| Compound | Space group | System | Method | Calculated electronic band gap [eV] | experiment |
|---|---|---|---|---|---|
| tetragonal PdK5SbH2 | P4/mmm, No. 123 | - | DFT-HSE06 | 0.69 | - |
| monoclinic Cr2Ni2S5 | C2/m, No. 12 | - | DFT-HSE06 | 1.88 | - |
| monoclinic TlNaO | P2_1/m, No. 11 | start: HSE06 | G₀W₀@HSE06 with spin-orbit coupling | 2.37 | - |
| 3R-ScAgO2 | - | - | DFT-HSE06 | 3.54 | optical gap 3.8 eV (powder, diffuse reflectance) |